Calculated properties

We ran r2SCAN on barium divanadate (Ba2V2O7) in No. 2 and found that its V/N is 16.4 Å^3/atom.
When sodium gadolinium sulfide (NaGdS2) in No. 166 is calculated with PBEsol, the V/N is 22.6 Å^3/atom. Experimentally, NaGdS2 (R-3m) has a volume of 23.27 Å³/atom (diffraction).
When dithallium sulfide (Tl2S) in No. 164 is calculated with HSE06+D3, the V/N is 28.9 Å^3/atom. In experiments on Tl2S (P-3m1), the volume is 28.71 Å³/atom (diffraction).
We ran r2SCAN on LaThN2 in P4/mmm and found that its V/N is 17.8 Å^3/atom.
We ran r2SCAN+rVV10 on As1 Co1 Fe2 Te5 in No. 2 and found that its V/N is 20.2 Å^3/atom.
When CsAu(IO3)4 in C2 is calculated with PBEsol, the V/N is 17.0 Å^3/atom. In experiments on it, the volume is 17.16 Å³/atom (293 K, diffraction).
We ran r2SCAN on Cu4 La1 Pd1 in No. 216 and found that its V/N is 15.3 Å^3/atom.
We ran r2SCAN on Ni2 Sn1 Tb2 in No. 71 and found that its V/N is 19.8 Å^3/atom.
We ran r2SCAN+rVV10 on Ba3Ag4S5 in P63/mmc and found that its V/N is 25.1 Å^3/atom.
We ran r2SCAN+rVV10 on Cl2 F5 Pb2 Tl1 in No. 12 and found that its V/N is 20.3 Å^3/atom.
When ThCr2Si2-type BaRu2As2 is calculated with PBE, the V/N is 21.7 Å^3/atom.
When Mn2 Ni3 Sb2 in No. 115 is calculated with r2SCAN, the V/N is 15.2 Å^3/atom.